Computed values

We ran r2SCAN+rVV10 on Ca3BaTe2Se2 [P4/nmm] and found that its cell volume per atom is 32 Å3/atom.
We ran DFT (r2SCAN) on CrInS2 [P2/c] and found that its cell volume per atom is 20 Å3/atom.
We ran DFT (r2SCAN) on Hf5Hg4N4 [R-3m] and found that its cell volume per atom is 16 Å3/atom.
We ran HSE06+D3 on ThPbO4 [C2/c] and found that its cell volume per atom is 14 Å3/atom.
When yttrium scandate (YScO3) [Ibca] is calculated with hybrid DFT (HSE06), the cell volume per atom is 13 Å3/atom.
When MgP4O11 [P-1] is calculated with r2SCAN+rVV10, the cell volume per atom is 13 Å3/atom. In the lab, MgP4O11 (P21/c) shows a volume of 12.92 Å³/atom (diffraction).
We ran DFT (r2SCAN) on Sc4Pb2CN2 [P-3m1] and found that its cell volume per atom is 17 Å3/atom.
When K5TlBi4S10 [R-3m] is calculated with r2SCAN+rVV10, the cell volume per atom is 26 Å3/atom.
When WTe2 [Pnma] is calculated with r2SCAN+rVV10, the cell volume per atom is 26 Å3/atom.
We ran DFT (r2SCAN) on In2Mo6Ta6Mg4C9 [C2/m] and found that its cell volume per atom is 14 Å3/atom.
When BaMg2GaAlN4 [P2/m] is calculated with DFT (r2SCAN), the cell volume per atom is 13 Å3/atom.
We ran DFT (r2SCAN) on La2Ir [P-3m1] and found that its cell volume per atom is 36 Å3/atom.
We ran r2SCAN+U on V4Sc10O25 [I-4] and found that its cell volume per atom is 11 Å3/atom.
When Ga2SbS2 [P-3] is calculated with r2SCAN+D4, the cell volume per atom is 26 Å3/atom.
When Mn3NiCu2O8 [C2/m] is calculated with r2SCAN+U, the cell volume per atom is 12 Å3/atom.
When HgLi2Cl4 [Fd-3m] is calculated with DFT (r2SCAN), the cell volume per atom is 22 Å3/atom.
We ran DFT (r2SCAN) on LuHf2N2 [R-3m] and found that its cell volume per atom is 15 Å3/atom.
We ran r2SCAN+U on CaFe3O(PO4)3 [P21/m] and found that its cell volume per atom is 12 Å3/atom. Experiment gives it a volume of 11.91 Å³/atom (293 K, diffraction).
We ran rev-vdW-DF2 on lithium antimonate (LiSbO3) [R-3] and found that its cell volume per atom is 12 Å3/atom. Experiment gives LiSbO3 (Pnna) a volume of 10.78 Å³/atom (diffraction).
When Ge4As2Te7 [R3m] is calculated with rev-vdW-DF2, the cell volume per atom is 28 Å3/atom.
When Bi2Pb2O4Te [I4/mmm] is calculated with r2SCAN+rVV10, the cell volume per atom is 20 Å3/atom.
We ran PBE0 on OsC3O3ClF [P31] and found that its cell volume per atom is 23 Å3/atom.
We ran DFT (r2SCAN) on GeIrO4 [Cmmm] and found that its cell volume per atom is 10 Å3/atom.
We ran DFT (r2SCAN) on scheelite-type neodymium tantalate and found that its cell volume per atom is 14 Å3/atom. In experiments on it, the volume is 13.81 Å³/atom (diffraction).